Calculated properties

- ordered Ge0.5Si0.5C (R3m), P = 20 GPa: r2SCAN+rVV10 average volume per atom 10.7 A^3/atom
- WRh (Pmma): PBEsol+DMFT largest local d moment surviving at long times in the paramagnet 0.053 μ_B, highest instantaneous on-site magnetic moment of the d electrons 1.274 μ_B, quasiparticle mass enhancement 1/Z 1.041
- Li2GeMoN4 (I-4): r2SCAN+rVV10 ΔEf -0.59 eV/atom
- Ag4Ni (Fmmm): r²SCAN N(E) within ~0.4 eV of EF 0.655 states/eV per atom, highest Γ-point phonon frequency of the simulation cell 212.2 cm-1
- SrMgCuGa (R3m): rVV10 (remark: doubtful) Fermi-surface average of vF 4.816 10⁵ m/s
- ordered Zn0.75Hg0.25S0.5Se0.5 (R3m): Stillinger-Weber (force field) isotropic shear modulus μ (Hill approximation) 29.64 GPa, Young's modulus E in the Hill approximation 78.32 GPa, elastic stiffness coefficient c11 112.1 GPa, elastic stiffness coefficient c12 52.85 GPa, elastic stiffness coefficient c13 50.95 GPa, elastic stiffness coefficient c33 124.6 GPa
- NbAs (I41md), +3.6% shear deformation between [100] and [001]: HSE calculated energy gap 0.00 eV [observed: unstrained NbAs (I41md): band gap = 0 eV (metallic, no gap)]
- ordered Cs1.5K0.5Se (P-4m2): r²SCAN electron band mass 0.35 mₑ
- Cd2Hg2ZnS5 (R3m): PET-OMAD-S (machine-learned potential) (remark: without LO-TO splitting) highest optical phonon frequency at Γ 320 cm-1
- In4P3As (P3m1), +1.6% uniaxial strain along [0001]: DD-RSH-CAM calculated energy gap 0.92 eV
- Hf3Si2 (P4/mbm), -3% (110) biaxial strain, out-of-plane dimension fixed: r²SCAN (remark: without LO-TO splitting) highest optical phonon frequency at Γ 470 cm-1
- LuRu (Pm-3m): r2SCAN+SOC average volume per atom 18.1 A^3/atom [observed: volume = 18.45 Å³/atom (diffraction)]
- ordered In0.2Al0.8P0.4Sb0.6 (R3m), using the InAl4P2As3 cell parameters: DFT-LDA N(E) within ~0.2 eV of EF 0.097 states/eV per atom
- Cs2LiRhCl6 (P-3m1): optB88-vdW lowest optical-branch frequency at the BZ center (negative for an imaginary mode) 47.84 cm-1
- La2AsTe (P4/mmm): HSE ΔEf -1.82 eV/atom
- Lu2ZnC (P63/mmc): GGA-PBEsol lowest optical-branch frequency at the BZ center (negative for an imaginary mode) 27.17 cm-1
- CdSnTeO6 (P312): DFT-LDA ΔEf -1.60 eV/atom
- Sr3CaSO3 (Pm-3m): GGA-PBEsol hole eff. mass (directional harmonic avg.) 0.688 mₑ, isotropic shear modulus μ (Hill approximation) 50.79 GPa, Young's modulus E in the Hill approximation 124.6 GPa, elastic stiffness coefficient c11 160.1 GPa, elastic stiffness coefficient c12 33.90 GPa, elastic stiffness coefficient c44 43.92 GPa
- ordered CdGeAs0.5PSb0.5 (C2): PET-OMat-S (machine-learned potential) (remark: without LO-TO splitting) highest optical phonon frequency at Γ 319 cm-1
- CeSH (P63/mmc), on the lattice of CeSeH: WC magnetic moment per atom 0.33 μ_B/atom
- layered hexagonal MgMoN2, under biaxial strain of -4.5% in the (10-10) plane: r²SCAN strain energy per atom 82.15 meV/atom, ⟨σ∥⟩ (tension positive) -32.30 GPa
- Cu2GeSe2Te (Imm2): r²SCAN (remark: without LO-TO splitting) highest optical phonon frequency at Γ 263 cm-1
- ordered In0.5Al0.5N (R-3m), P = 12 GPa: r²SCAN calculated energy gap 2.95 eV [observed: In0.5Al0.5N (alloy, wurtzite, P63mc): optical gap = 2.56 eV (film, sputtered on sapphire, degenerate n-type 10^20-10^21 cm-3, Burstein-Moss shifted)]
- CsLiSe (P-6m2): GGA-PBEsol isotropic shear modulus μ (Hill approximation) 13.97 GPa, Young's modulus E in the Hill approximation 34.71 GPa, elastic stiffness coefficient c11 44.31 GPa, elastic stiffness coefficient c12 15.59 GPa, elastic stiffness coefficient c13 9.96 GPa